Within PW91, AgHfRbTe3 (P21/m) is found to have a calculated bandgap energy of 0.2 eV.

Within GLLB-SC, an isolated sheet of As2Se3 (C2/m) (1 layer) is found to have a calculated bandgap energy of 1.4 eV. Experiment gives bulk As2Se3 (amorphous) an optical gap of 1.76 eV (300 K, liquid quenched).

ordered Ta1.5Nb0.5O5 (Pm) was studied in DFT (PBE), where its calculated bandgap energy equals 2.8 eV.

ordered K0.5Na1.5Ag4S3 (Cm) was studied in rSCAN (remark: doubtful: the gap is so narrow that the bands may be crossed or inverted), where its calculated bandgap energy equals 0.1 eV.

Within r2SCAN+D3(BJ)-ATM, In3SSeTe (Cm) is found to have a calculated bandgap energy of 0.7 eV.

ordered GaAs0.5Sb0.5 (P3m1) was studied in HSEsol, where its calculated bandgap energy equals 0.0 eV. Measurements on GaAs0.5Sb0.5 (alloy, F-43m) find a band gap of 0.81 eV.

The (001) surface of SnF2 (P41212) (10.6 Å film) was studied in DFT (PBEsol), where its calculated bandgap energy equals 3.2 eV.

The (1 0 0) face of CNTi2 (Pmmn) (4.5 Å film) was studied in optB88-vdW, where its calculated bandgap energy equals 0.0 eV.

Within DFT (r2SCAN), the (11-20) face of C3Ge2Si4Sn (R3m) (5.3 Å film) is found to have a calculated bandgap energy of 0.0 eV.

Within HSE03, CdHgZn2P2BrCl (Cm) is found to have a calculated bandgap energy of 2.0 eV.

The (0 1 0) face of diaspore (AlHO2) (4.3 Å film) was studied in DFT (PBEsol), where its calculated bandgap energy equals 3.9 eV.

rock-salt BaTe was studied in DFT (r2SCAN), where its calculated bandgap energy equals 2.0 eV.

Within HSE06@PBE, AlAs2Ga2Sb (I-4m2) is found to have a calculated bandgap energy of 1.0 eV.

Within DFT (PBEsol), the (11-20) face of BiSe2Tl (R-3m) (8.6 Å film) is found to have a calculated bandgap energy of 1.1 eV.

Within WC, the (11-20) face of wurtzite SZn (7.7 Å film) is found to have a calculated bandgap energy of 2.6 eV. As measured, bulk SZn (2H, P63mc) has a band gap of 3.91 eV (2 K, gap at Gamma).

Within HSE06@PBE, the (110) surface of zinc-blende SiGe (F-43m) (6.0 Å film, hydrogen-capped) is found to have a calculated bandgap energy of 2.2 eV. Measurements on Si0.5Ge0.5 (alloy, amorphous) find an optical gap of 1.45 eV (film, hydrogenated a-Si,Ge:H, about 50 at.% Ge, glow discharge, Tauc plot).

Within r2SCANh, C5HfSi4 (I-4) is found to have a calculated bandgap energy of 2.7 eV.

Within DFT (PBE), a thin (001)-oriented layer of AuGa (about 10 Å thick, with Zn for the outermost Ga) is found to have a calculated bandgap energy of 0.0 eV.

Within DFT (PBE), the (1 1 1) face of L12 Ni3Pd (6.3 Å film) is found to have a calculated bandgap energy of 0.0 eV.

Within HSE06@PBE, MgCdTe2 (Cm) is found to have a calculated bandgap energy of 2.1 eV.

GeLaNi2Si (I4mm) was studied in DFT (PBEsol), where its calculated bandgap energy equals 0.0 eV.

ordered Sn0.5Ge0.5Sb2Se4 (C2/m) was studied in r2SCAN+rVV10 (remark: doubtful: the gap is so narrow that the bands may be crossed or inverted), where its calculated bandgap energy equals 0.1 eV.

Within hybrid DFT (HSE06), the (010) surface of GeSn2N4 (P21/m) (8.3 Å film) is found to have a calculated bandgap energy of 1.1 eV.

The (10-10) surface of wurtzite BP (P63mc) (8.3 Å film) was studied in DFT (LDA), where its calculated bandgap energy equals 0.6 eV. Experimentally, bulk BP (F-43m) has a band gap of 2.0 eV (298 K).

Within DFT (LDA), the (1 0 0) face of Co2MoSi2V (Pmn21) (5.3 Å film) is found to have a calculated bandgap energy of 0.0 eV.

Within DFT (r2SCAN), the (1 0 0) face of Mo5W (C2/m) (7.7 Å film) is found to have a calculated bandgap energy of 0.0 eV.

Within HSE06@PBE, Cd4TeSe2S (P-42m) is found to have a calculated bandgap energy of 1.2 eV.

The (0001) face of alpha-quartz GeO2 (7.6 Å film) was studied in PBE0@PBE, where its calculated bandgap energy equals 5.3 eV. When bulk GeO2 (hexagonal, quartz type, P3121) is measured, the band gap is 6.6 eV.

Within HSE06@PBE, the (1 1 0) face of zinc-blende GaN (6.4 Å film) is found to have a calculated bandgap energy of 2.6 eV. In the lab, bulk GaN (zincblende, F-43m) shows a band gap of 3.3 eV (0 K, direct).

The (10-10) face of wurtzite GaP (P63mc) (13.5 Å film) was studied in PBE+D3(BJ), where its calculated bandgap energy equals 1.4 eV. When GaP (wurtzite, P63mc) is measured, the band gap is 2.13 eV (nanostructure, 4 K).

Within HSE06@PBE, an isolated sheet of BiSb3Se4Te2 (Pm) (1 layer) is found to have a calculated bandgap energy of 1.4 eV.

Within HSE06@PBE, the (11-20) face of ordered Mg0.5Zn0.5O (P3m1) (8.2 Å film) is found to have a calculated bandgap energy of 3.9 eV. Measurements on Mg0.5Zn0.5O (alloy) find a band gap of 4.5 eV (film).